First-principles data

| Formula | Space group | System | Theory | Atomic volume [Å³ per atom] | experimental value |
|---|---|---|---|---|---|
| Cs2S3 | Cmc21 | - | PBE+D4 | 34.2 | volume 34.21 Å³/atom (diffraction) |
| TaZrHf2Se8 | P2/m | uniaxial [010] strain of -0.5% | r2SCAN+D3(BJ) | 24.2 | - |
| GeSb | Fm-3m | - | DFT (PBE) | 24.5 | - |
| Ag5Ge2 | R-3m | under biaxial strain of +1% in the (10-10) plane | DFT (PBEsol) | 17.9 | - |
| V6Rb2O13 | C2/m | - | PBE+U | 13.2 | - |
| TaSi2CGe2 | P3m1 | under biaxial strain of -3% in the (0001) plane | MACE-MPA-0 (machine-learned potential) | 17.1 | - |
| PbSnAs2 | R3m | at 4 GPa | PBE+D3(BJ) | 29.7 | - |
| zinc-blende GaSb | - | - | DFT (PBE) | 30.4 | - |